Computed values

| Crystal | Symmetry | Method | Result | measured |
|---|---|---|---|---|
| Al5C3N | P63/mmc | r2SCAN | C$_{11}$ 350 GPa; C$_{12}$ 130 GPa; C$_{13}$ 80.5 GPa; C$_{33}$ 345 GPa; C$_{44}$ 131 GPa | - |
| tetragonal Sr-Pd-In compound SrPdIn$_6$ | P4/mmm | r2SCAN | mean atoms-in-molecules (AIM) charge on Sr 1.39 e; mean atoms-in-molecules (AIM) charge on Pd -0.88 e; mean atoms-in-molecules (AIM) charge on In -0.09 e | - |
| tetragonal Mg-Pt-Au compound Mg$_5$Pt$_4$Au | P4/mmm | r2SCAN | K$_0$ 126 GPa | - |
| rhombohedral potassium terbium oxide KTbO$_2$ | R$\bar{3}$m | r2SCAN | hole effective mass m$_h$* in the (001) plane 1.5 m_e; hole eff. mass (c direction) 7.0 m_e | - |
| MnSnS2 | R-3m | r2SCAN | magnitude of m$_s$(Mn) with SOC 3.62 Bohr magnetons; total m$_s$ (with SOC) 3.77 μB per formula unit | - |
| trigonal Hf-Nb-Zn compound HfNb$_3$Zn$_8$ | P3m1 | r2SCAN | bandgap calculated with spin–orbit coupling (SOC) 0.00 eV | - |
| tetragonal CmVO$_4$ | I4$_1$/amd | r2SCAN | electron band mass 1.30 m_e | - |
| monoclinic rubidium thorium plutonium telluride Rb$_2$ThPuTe$_4$ | P2/m | r²SCAN+rVV10 | density of states at the Fermi level with spin-orbit coupling 0.60 per eV per atom | - |
| trigonal Sc-Mg-Cu compound Sc$_3$MgCu$_8$ | P3m1 | r2SCAN | L* 80; CIELAB a* 3; b* 3; C* 5 | - |
| hexagonal Y-Ni-Ir-In compound Y$_3$NiIr$_2$In$_3$ | P$\bar{6}$2m | r2SCAN | K$_0$ 110 GPa | - |
| hexagonal Eu-Ag-Bi compound EuAgBi | P6$_3$/mmc | r²SCAN+rVV10 | atomic volume 28 Å³ per atom | volume = 27.94 Å³/atom (diffraction) |
| orthorhombic PtCuSbSe$_3$ | P2$_1$2$_1$2$_1$ | r2SCAN | EFG V$_{zz}$ (Cu) 2.61 ×10²¹ V/m²; EFG asymmetry (Cu) 0.31; Cu quadrupolar coupling constant C$_Q$ (absolute value) 13.9 MHz; Cu NQR frequency ν$_{NQR}$ (highest line) 7.05 MHz; EFG V$_{zz}$ (Sb) -16.8 ×10²¹ V/m²; EFG asymmetry (Sb) 0.68 | - |